TaNb3Mo3Al (R3), -1.5% biaxial strain in the (11-20) plane / r²SCAN / lattice constant c: 8.739 Å / density: 9.728 g/cm³ / mean distance to the nearest neighbour: 2.608 Å / shortest distance from Mo to its first shell of neighbours: 2.518 Å / longest distance from Mo to its first shell of neighbours: 3.188 Å / strain normal to the (11-20) plane: 1.410 %
trigonal strontium lead titanium oxide Sr$_3$PbTi$_2$O$_9$ (P$\bar{3}$m1) / MS-PBEl / hole mass (harmonic mean over directions): 1.194 m_e
Co3CuSn4 (P3m1) / LDA / density of states within about 0.2 eV of the Fermi level: 1.149 states/eV per atom / spin polarisation near the Fermi level: -49.30 % / largest spin moment on one atom: 1.540 μB
monoclinic C$_3$H$_5$N$_5$ (P2$_1$/c), under 1 GPa pressure / HSE06+D3(BJ) / calculated band gap: 4.97 eV
triclinic Zn$_4$HgSeTe$_4$ (P1), biaxially strained by +2.4% in the (001) plane, cell otherwise fixed / HSE06 / calculated smallest direct gap: 1.329 eV / energy relative to the unstrained cell: 10.18 meV/atom / mean in-plane stress, positive in tension: 2.391 GPa
rhombohedral palladium zirconium fluoride PdZrF$_6$ (R$\bar{3}$), under 4.5 GPa pressure / PBEsol / density of states within about 0.2 eV of the Fermi level: 1.051 states/eV per atom
orthorhombic iridium silicide IrSi (Pmmn) / PBEsol / formation energy: -0.62 eV per atom; vs expt.: IrSi (Pnma): formation enthalpy = -128.8 kJ/mol (powder, high-temperature direct synthesis calorimetry)
stannite Cu$_2$CdGeSe$_4$ (I$\bar{4}$2m), +1% (001) biaxial strain / PBEsol / volume: 22.8 Å³ per atom